Simulation summary

DFT (PBE) gives FeBiBr (space group #31) (with the lattice vectors of FeBiI) a magnetic moment of 0.71 Bohr magnetons per atom.

DFT (PBE) gives NaLiV₄O₈ (space group #216) (with the lattice vectors of NaLiTi₄O₈) a magnetic moment of 0.43 Bohr magnetons per atom.

r2SCAN meta-GGA predicts that Ba₄CuCrO₆ (space group #63) has a magnetic moment of 0.00 Bohr magnetons per atom.

DFT (PBE) predicts that FeCo₂Ni₄Au (space group #25) (-2% equibiaxial strain in (100)) has a magnetic moment of 1.04 Bohr magnetons per atom.

DFT (PBEsol) predicts that MnFe3 (space group P2/m) has a magnetic moment of 1.75 Bohr magnetons per atom.

DFT-LDA predicts that BaCoOSe (space group #63) has a magnetic moment of 0.71 Bohr magnetons per atom.

DFT (PBEsol) gives MnFe₇ (space group #65) a magnetic moment of 1.95 Bohr magnetons per atom.

DFT (PBE) gives Mo3Fe3N (space group Fd-3m) (remark: not the ground state; doubtful: the run may have ended in a false, metastable or unconverged electronic or spin state) a magnetic moment of 0.14 Bohr magnetons per atom.

DFT (PBEsol) gives RuCo₃Si₄ (space group #146) a magnetic moment of 0.05 Bohr magnetons per atom.

r2SCAN+rVV10 gives W₅Co (space group #65) (at a pressure of 7.5 GPa) a magnetic moment of 0.38 Bohr magnetons per atom.

When FeNi (alloy, Fm-3m) is measured, the saturation moment per atom is 1.64 μB (magnetic induction). DFT (PBE) predicts that FeNi (space group #221) has a magnetic moment of 1.74 Bohr magnetons per atom.

WC predicts that RuCoPtNi (space group #47) has a magnetic moment of 0.60 Bohr magnetons per atom.

DFT (PBE) predicts that Cu2As2O7 (space group C2) (+2% biaxial strain in the (100) plane) (remark: not the ground state) has a magnetic moment of 0.16 Bohr magnetons per atom.

DFT-LDA predicts that Cs₂MnTe₂ (space group #72) (-4.5% [010] uniaxial strain, lateral dimensions fixed) has a magnetic moment of 1.00 Bohr magnetons per atom.

r2SCAN meta-GGA predicts that Fe₃CoPtNi (space group #156) (-2.25% equibiaxial strain in (0001)) has a magnetic moment of 1.80 Bohr magnetons per atom.

DFT (PBEsol) predicts that FePtNi₆ (space group #25) (-1.5% biaxial strain in (001), no Poisson relaxation) has a magnetic moment of 0.88 Bohr magnetons per atom.

PBE+U predicts that Mg₂Mn₂Ta₂O₉ (space group #165) has a magnetic moment of 0.00 Bohr magnetons per atom.

PBE+D3(BJ) gives YVSe₂Te₂ (space group #187) a magnetic moment of 0.00 Bohr magnetons per atom.

DFT (PBEsol) predicts that Ti3Co3Ge2Si (space group P-62m) has a magnetic moment of 0.03 Bohr magnetons per atom.

WC predicts that MnZn3 (space group Pm-3m) (on the lattice of MnNi3) has a magnetic moment of 0.34 Bohr magnetons per atom.

DFT (PBE) predicts that CoCrF₄ (space group #65) has a magnetic moment of 0.17 Bohr magnetons per atom.

PBE+U predicts that Na₃CoNi₄O₈ (space group #12) has a magnetic moment of 0.12 Bohr magnetons per atom.

DFT (PBE) predicts that Co₆PbSb (space group #123) has a magnetic moment of 0.70 Bohr magnetons per atom.

DFT (PBE) gives barium iron niobate (space group #123) a magnetic moment of 0.43 Bohr magnetons per atom.

MS2 predicts that NiMn₂SnO₆ (space group #146) (+1.5% equibiaxial strain in (0001)) has a magnetic moment of 0.60 Bohr magnetons per atom.

DFT-LDA gives Ti2Pd3AlBr2 (space group I-4m2) (on the lattice of Ti2Pd3AlI2) a magnetic moment of 0.01 Bohr magnetons per atom.

In experiments on Ni0.75Pt0.25 (alloy), the saturation moment per atom is 0.44 μB. DFT (PBE) gives PtNi3 (space group Cmmm) a magnetic moment of 0.59 Bohr magnetons per atom.

DFT (PBEsol) gives Mn₃ZnF₈ (space group #111) (-2.4% strain applied along the [001] axis) a magnetic moment of 0.42 Bohr magnetons per atom.

AM05 gives MnFe₂Ni₉ (space group #123) a magnetic moment of 1.19 Bohr magnetons per atom.

DFT (PBEsol) predicts that K₃Re₂OBr₁₀ (space group #139) has a magnetic moment of 0.19 Bohr magnetons per atom.

B3LYP gives MgFeF4 (space group Cmmm) (-2.25% uniaxial strain along [001], other dimensions held) a magnetic moment of 0.67 Bohr magnetons per atom.

PBE+U predicts that KPdFeF₅ (space group #74) has a magnetic moment of 0.00 Bohr magnetons per atom.